When AgNi3Co2 (space group P4/mmm) is calculated with rVV10, the DOS near EF (about ±0.2 eV) is 1.083 states/eV per atom, the spin polarization near the Fermi level is -72.29 % and the maximum local spin moment is 1.705 μ_B. When Cd3MgTe4 (space group Amm2) is calculated with r2SCAN+SOC, the calculated VBM–CBM gap is 1.27 eV. When AuKRbP (space group P2_1/m) is calculated with r2SCAN+D4 (remark: doubtful), the orientationally averaged electronic relative permittivity εr,∞ is 5.950 and the directionally averaged long-wavelength refractive index is 2.439. We ran r2SCAN on ZnMg4Se5 (space group I-4m2) and found that its electron effective mass is 0.20 m_e. When Al2Ga2B2Sb3P3 (space group C2) is calculated with evGW@r2SCAN, the calculated VBM–CBM gap is 1.08 eV. We ran r2SCAN+D3(BJ) on Mo2WTaS8 (space group P3m1) and found that its D_calc is 6.155 g cm⁻³, its average nearest-neighbor distance ⟨dNN⟩ is 2.417 Å, its lattice parameter a is 3.208 Å, its c is 24.61 Å and its average of the 6 shortest interatomic distances from the Mo site is 2.409 Å. When Ni6GeSi2 (space group P-62m) is calculated with PBEsol, the electron-phonon resistivity at 300 K is 13.7 micro-ohm cm. When double perovskite Sr2AlTaO6 (space group Fm-3m) is calculated with HSE06, the calculated Eg^dir is 5.230 eV. When FeNaO3 (space group R-3c) (in the NaRuO3 lattice) is calculated with PBEsol, the maximum local spin moment is 2.204 μ_B. When Rb2PtSe2 (space group Immm) (+3.6% biaxial strain in the (100) plane, other dimensions held) is calculated with PBEsol (remark: without LO-TO splitting), the top zone-centre optical mode is 212 1/cm. When BiEr2Te (space group R-3m) (pressure: 1.5 GPa) is calculated with PBEsol, the average Fermi velocity is 0.355 10⁵ m/s, the spin polarization near the Fermi level is -96.89 % and the maximum local spin moment is 2.482 μ_B. When Cu3AgCo (space group R3m) is calculated with HSE06, the magnetization M is 0.37 Bohr magnetons per atom. We ran r2SCAN+D3(BJ)-ATM on RaLi2GeSe4 (space group I-42m) (-1.6% (001) biaxial strain) and found that its cell volume per atom is 26.1 A^3/atom. We ran r2SCAN on CuRuP (space group F-43m) (in the RuPdP lattice) and found that its electron-phonon coupling constant λ is 0.513 and its electron MFP at room temperature is 4.973 nm. We ran SevenNet-l3i5 (machine-learned potential) on GaHfSc2 (space group P4/mmm) and found that its bulk modulus B0 is 53 GPa. We ran LDA on YIn2Sc2N5 (space group R3m) and found that its calculated Eg^dir is 1.587 eV. When Ga3B2As5 (space group Imm2) is calculated with r2SCAN, the min. optical phonon freq. at Γ (imag. as negative) is 74.16 1/cm, the isotropic average of the lattice thermal conductivity tensor at room temperature is 32.54 W/m-K and the mean κ_lat of the monoisotopic crystal at room temperature is 33.37 W/m-K. When Bi2Ni (space group C2/m) (ε_[001] = +1.6%, uniaxial) is calculated with vdW-DF2, the DOS near EF (about ±0.2 eV) is 0.484 states/eV per atom. When AuSrP (space group Cmcm) is calculated with CAM-B3LYP, the calculated VBM–CBM gap is 1.94 eV. When CuAg2Si (space group P4/mmm) is calculated with PBEsol (remark: without LO-TO splitting), the top zone-centre optical mode is 194 1/cm. We ran r2SCAN on NiPdIn2 (space group P4/mmm) (strained +6.75% in shear between [001] and [100]) and found that its min. optical phonon freq. at Γ (imag. as negative) is 46.25 1/cm. We ran vdW-DF3-opt1 on Zn3Sc2Os (space group P4/mmm) (on the lattice of Mg3Sc2Os) and found that its DOS near EF (about ±0.2 eV) is 0.456 states/eV per atom. When In4Ga2N3As3 (space group Pmm2) is calculated with r2SCAN, the D_calc is 6.108 g cm⁻³, the average nearest-neighbor distance ⟨dNN⟩ is 2.262 Å, the c is 16.01 Å and the average first-shell bond length around the In site is 2.219 Å. When epsilon-In2S3 (-2% (11-20) biaxial strain) is calculated with HSE06, the cell volume per atom is 21.7 A^3/atom. In experiments on unstrained In2S3 (R-3c), the volume is 21.83 Å³/atom (diffraction). We ran RS-DDH on GaAg2NaCl6 (space group R3) (in the NaAg2InCl6 lattice) and found that its calculated VBM–CBM gap is 4.52 eV. When PbRb2I4 (space group C2/m) is calculated with HSE06, the ΔHf is -1.32 eV/atom. We ran MACE-MPA-0 (machine-learned potential) on Ru2YbSi2 (space group I4/mmm) and found that its cell volume per atom is 17.2 A^3/atom. We ran PET-MAD-S 1.6 (machine-learned potential) on Y4AsSbBi2 (space group P2/m) and found that its ΔHf is -1.35 eV/atom. When ZnRh2Ba2 (space group R-3m) is calculated with rMS-RPBEl, the calculated VBM–CBM gap is 0.00 eV. When A15 Mo3Ge (space group Pm-3n) is calculated with HSE06, the DOS near EF (about ±0.4 eV) is 0.399 states/eV per atom. When Al2NiPd3La2 (space group P3m1) is calculated with PET-OMat-S (machine-learned potential), the second-order elastic constant C44 is 23.54 GPa, the Poisson's ratio (Voigt–Reuss–Hill average) is 0.340, the vL (polycrystal) is 4.093 km/s, the S-wave velocity of the polycrystalline material is 2.014 km/s and the θD from the mean sound velocity is 246.1 K. We ran HSE03 on Ba3P2O2Te6 (space group P-3m1) and found that its calculated VBM–CBM gap is 0.28 eV.